Simulation summary

| Compound | Space group | Case | Method | Result | observed |
|---|---|---|---|---|---|
| YTl2BiS4 | P2/m | - | r²SCAN | hole mass (harmonic mean over directions) 0.447 m_e | - |
| CsNaPbF6 | P312 | - | GGA-PBEsol | volume 21.4 Å³ per atom | - |
| hexagonal CoMnGe | - | +3% uniaxial strain along [11-20] | HSE | volume 13.5 Å³ per atom | - |
| trigonal CdMg2O3 | #164 | at 6 GPa | AM05 | volume 10.3 Å³ per atom | - |
| LiO | P42/mnm | - | AM05 | theoretical band gap 3.02 eV | LiO (P63/mmc): optical gap = 3.0 eV (powder, 295 K, UV/Vis diffuse reflectance) |
| monoclinic InNaCs2Br4 | #10 | - | GGA-PBEsol | theoretical band gap 2.60 eV | - |
| monoclinic Be3MgH4F4 | #5 | - | r2SCAN+D3(BJ)-ATM | mean electronic relative permittivity 2.020; long-wavelength refractive index (mean over directions) 1.421 | - |
| MgCd2ZnTe4 | Pmm2 | - | PET-MAD-S 1.6 (machine-learned potential) | bulk modulus 39 GPa | - |